First-principles data

[r2SCAN] B2BeC2 (P63/mmc): heat of formation = -0.12 eV per atom
[r2SCAN+D4] Nb2Se (P4/nmm): heat of formation = -0.63 eV per atom
[HSE06] Ra2AcTaO6 (R3): heat of formation = -2.99 eV per atom
[r2SCAN] GeMoSi (Cmcm): heat of formation = -0.25 eV per atom
[r2SCAN] GaAl3O6 (Pna21), no spin: heat of formation = -2.98 eV per atom
[r2SCAN] O6Pb2PdY (Cmmm): heat of formation = -1.61 eV per atom
[vdW-DF-cx] BiRb (Pmma): heat of formation = -0.34 eV per atom
[r2SCAN+rVV10] ordered Mg0.5Zn0.5O2H2 (P-3m1): heat of formation = -1.60 eV per atom
[HSE06] magnesium antimonate (P312): heat of formation = -1.67 eV per atom; vs observed: MgSb2O6 (P42/mnm): formation enthalpy = -1733 kJ/mol (at 298 K, from the Gibbs energy and entropy)
[PBEsol] Cu3Te12Zr5 (P-3m1): heat of formation = -0.66 eV per atom
[r2SCAN+rVV10] Ba4KS12Ta3 (P1): heat of formation = -1.75 eV per atom
[r2SCAN+rVV10] potassium tellurate(IV) (P63): heat of formation = -1.65 eV per atom
[r2SCAN+rVV10] InKO4W (C2/m): heat of formation = -2.05 eV per atom
[r2SCAN+D4] F12Hg3Sb2 (P-1): heat of formation = -2.09 eV per atom
[r2SCAN] Li15Ge4 (I-43d): heat of formation = -0.36 eV per atom
[HSE06] O6SbSnY (P21/c): heat of formation = -2.15 eV per atom
[r2SCAN] KLaSn (P4/nmm): heat of formation = -0.46 eV per atom
[r2SCAN] GaLaSi (I41md): heat of formation = -0.81 eV per atom
[r2SCAN] LiO2Tl (Pnma): heat of formation = -1.27 eV per atom
[r2SCAN] SrCa2C3S (P21): heat of formation = -0.82 eV per atom
[r2SCAN] MgO6Zn5 (Cmmm): heat of formation = -1.81 eV per atom
[r2SCAN+rVV10] LuAuS2 (R-3m): heat of formation = -1.43 eV per atom
[r2SCAN] Ca2GaSi3 (R3m): heat of formation = -0.45 eV per atom
[r2SCAN+rVV10] TiAs2O5 (Cc): heat of formation = -1.98 eV per atom
[r2SCAN] calcite-type aluminium orthoborate: heat of formation = -2.96 eV per atom
[r2SCAN] delafossite AgO2Rh: heat of formation = -0.71 eV per atom
[r2SCAN+rVV10] antimony(III) iodide (C2/m): heat of formation = -0.34 eV per atom; vs observed: SbI3 (BiI3 type, R-3): formation enthalpy = -23 kcal/mol, or -0.249 eV/atom (298 K)
[r2SCAN] Au5Cd (Cmmm): heat of formation = -0.11 eV per atom
[r2SCAN+rVV10] manganic chloride (R-3c): heat of formation = -1.34 eV per atom
[r2SCAN+rVV10] BaGeO6SrTi (Pmmm): heat of formation = -3.00 eV per atom
[r2SCAN+rVV10] Ti2MoCd (Cmmm): heat of formation = -0.05 eV per atom
[PBE] GaPtZn (F-43m): heat of formation = -0.48 eV per atom